Calculated properties

Compound, Symmetry, Case, Method, Remark, Result, lab value
Hg3Cs, P63/mmc, -, r2SCAN+rVV10, -, theoretical density 8.79 g/cm3; energy relative to competing phases 23 meV/atom; energy of cohesion 0.99 eV atom⁻¹; N(EF) 0.51 per eV per atom, -
chalcopyrite BeSiAs2, -, -, HSEsol, -, net magnetization 0.0 μ_B/atom, -
diarsenic trisulfide, P21/c, -, HSE06+D3, -, calculated min. direct gap 2.75 eV; calculated band-gap energy (incl. SOC) 2.51 eV; theoretical density 3.75 g/cm3; energy relative to competing phases -30 meV/atom, "band gap = 2.7 eV (monoclinic alpha (orpiment), optical absorption), density = 3.49 g/cm³ (orpiment, from X-ray cell); As2S3 (phase not stated): smallest direct gap = 2.9 eV (single crystal, 10 K, strong direct-transition edge, optical absorption)"
aluminium arsenite, R-3, -, r²SCAN, -, r2SCAN-calculated ε_inf 3.16, -
Mg2TeO5, C2/c, -, "the study of doping limits (r2SCAN, against HSE06's band edges)", -, depth of the n-type pinning level below the bottom of the conduction band 0.55 eV; p-type Fermi-level pinning energy above the valence-band maximum 1.37 eV, -
SnTi6Sr3O16, P1, spin polarization neglected, HSE, -, theoretical density 4.42 g/cm3, -
PtAl16Ti7O40, Fmm2, -, r²SCAN, -, shear modulus G 101 GPa; Young's modulus 259 GPa, -
AlCsS3, P21/c, -, r2SCAN+rVV10, -, cell volume per atom 28 Å³/atom, -
NiYGe2, Cmcm, "(1 1 0) face, spin polarization neglected", r²SCAN, -, work function Φ 3.4 eV, -
Sn2Ni2Gd, P4/nmm, -, r²SCAN, -, theoretical density 8.83 g/cm3; energy relative to competing phases -13 meV/atom; energy of cohesion 4.47 eV atom⁻¹; N(EF) 0.47 per eV per atom, -
InZr2N MAX phase, -, (10-10) face, RPBE, "on (10−10), next to In and Zr", DFT-RPBE energy of side-by-side N2 dissociation products -0.47 eV, -
Sn4Cu9Ca, I4/mcm, (0 0 1) face, r²SCAN, -, Ead of F using r²SCAN -1.251 eV, -
Cu3ScO6, P-3m1, -, r²SCAN, -, theoretical density 5.05 g/cm3; energy relative to competing phases 109 meV/atom; energy of cohesion 4.60 eV atom⁻¹, -
Nb2Te, P4/nmm, "scheme: MBD-FI, parts: layers", HSE06+TS (on r2SCAN+D4's structures), -, exfoliation energy from HSE06 with the Tkatchenko–Scheffler correction 62.5 meV/Å^2, -
In4Pu, Imma, -, r²SCAN, -, net magnetization 0.0 μ_B/atom, -
CrB-type YSi, Cmcm, interstitial Ne, r²SCAN, -, Ne binding energy (one added atom) -2.98 eV; V(host + one Ne atom) − V(host) 12.3 Å^3; net cell magnetic moment change ΔM for one added Ne atom 0.00 μ_B, -
8H-zinc(II) sulfide, -, (11-22) face, r²SCAN, -, surface energy 0.7 J/m2, -
PtAsS, P213, -, r²SCAN, -, net magnetization 0.0 μ_B/atom, -
Mg8Be(AsO3)(As2O7)3(AsO4)·8H2O, P1, spin polarization neglected, r²SCAN, -, E_f -1.7 eV atom⁻¹, -
V2MnBaK2O8, P-3m1, -, r2SCAN+U, -, shear modulus G 38 GPa; Young's modulus 96 GPa, -
Ir2Ti6Sr7NaO24, P1, -, HSE, -, cell volume per atom 12 Å³/atom, -
Ta2Mn4O9, P-3c1, -, r²SCAN, -, cell volume per atom 12 Å³/atom, -
Bi4SnS7, P-3m1, -, "the study of doping limits (r2SCAN+rVV10, against HSE06's band edges)", -, depth of the n-type pinning level below the bottom of the conduction band 0.11 eV; p-type Fermi-level pinning energy above the valence-band maximum 0.78 eV, -
SnTb5Te4, I4/m, -, GGA-PBEsol, -, bulk modulus 67 GPa, -